Crystal; Symmetry; Case; Functional; Remark; Result; expt.
copper manganese oxide Cu11Mn13O32; C2/m, No. 12; -; r²SCAN+U; -; formation energy -1.50 eV/atom; -
HfCd8Sn3Ge4P16; I-4; -; r²SCANh; -; magnetic moment 0.00 μB/atom; -
magnesium mercury cadmium telluride MgHg2CdTe4; I-4, No. 82; -; HSE; -; computed band gap 1.21 eV; -
BST50; I4mm, No. 107; neutral V(O) center; r²SCAN; -; change of the net moment by a vacancy 0.00 μB; -
LiPdBi2; P-3m1; -; r²SCAN+rVV10; -; "density 9.67 g/cm³; energy above competing phases 12 meV/atom; cohesive energy 3.15 eV/atom; states at Fermi level 0.32 per eV per atom"; -
magnesium hafnate; R3c, No. 161; -; HSE; -; computed least direct gap 6.97 eV; -
Y6Bi17TiO36; P1; -; r²SCAN; -; "density 7.62 g/cm³; energy above competing phases 99 meV/atom; cohesive energy 4.79 eV/atom"; -
Ru3Sn intermetallic; P4/mmm, No. 123; -; r²SCAN; the magnetic order is undecided; "largest atomic moment 0.47 μB; magnetisation 0.00 T; size of the spin polarisation at Fermi level 0.00 %; lead of parallel spins over the best other order -5 meV per magnetic atom"; -
rubidium potassium manganese chloride RbKMnCl4; P2_1/m, No. 11; -; r²SCAN+U+rVV10; -; computed least direct gap 4.56 eV; -
bilayer calcium ruthenate; Cmc2_1, No. 36; -; r²SCAN; -; "elongation of the equilibrium shape 1.01; flatness of the equilibrium shape 1.311; share of the equilibrium shape on its main form of face 40 %; mean surface energy of the equilibrium shape 1.16 J/m²; formation energy of a 5 nm particle -2.140 eV per atom; sphericity of the equilibrium shape 0.88"; -
(102) Ga2GeSe surface; I-42d, No. 122; -; r²SCAN+rVV10; -; surface energy 0.81 J/m2; -
BaAs2O6; C2/c; (001) surface; r²SCAN; -; surface energy 0.54 J/m2; -
zirconium tantalum nitride Zr3TaN2; P2_1/m, No. 11; -; r²SCAN; -; bulk modulus 201 GPa; -
Er3Rh3Ga8; Immm; -; r²SCAN; -; bulk modulus 108 GPa; -
silver cadmium gallium sulfide AgCd2GaS4; Pmn2_1, No. 31; -; r²SCAN+rVV10; -; "density 4.76 g/cm³; energy above competing phases 0 meV/atom; cohesive energy 3.34 eV/atom"; density 4.726 g/cm³ (orthorhombic, X-ray density)
LaMgAg intermetallic; P-62m, No. 189; (21-30) facet; r²SCAN; -; surface energy 0.94 J/m2; -
Cu2GeSe2S; Cc, No. 9; -; HSE; -; computed band gap 0.66 eV; -
yttrium nickel carbide YNiC2; Amm2, No. 38; (111) facet, without spin polarization; r²SCAN; -; surface energy 1.50 J/m2; -
YB4; P4/mbm; -; r²SCAN, at 300 K with vibrations; -; volume at 300 K with vibrations by r2SCAN 10.26 Å³ per atom; volume 10.16 Å³/atom (diffraction)
HfAu2 intermetallic; I4/mmm, No. 139; -; GGA-PBEsol; -; "density 17.65 g/cm³; energy above competing phases -44 meV/atom; states at Fermi level 0.52 per eV per atom"; -
GeAsTe2; P4/mmm; interstitial C; r²SCAN+rVV10; -; "volume that one added C atom takes up 65.4 Å³; change of the cell's net moment with one C atom added 0.00 μB"; -
Sc8CoNi2 intermetallic; C2/m, No. 12; -; r²SCAN; -; "density 4.17 g/cm³; energy above competing phases 3 meV/atom; cohesive energy 4.44 eV/atom; states at Fermi level 0.81 per eV per atom"; -
ruthenium niobium nitride RuNb15N16; Fmm2, No. 42; -; r²SCAN; -; bulk modulus 326 GPa; -
Ho2Th; R-3m; -; r²SCAN+rVV10; -; bulk modulus 49 GPa; -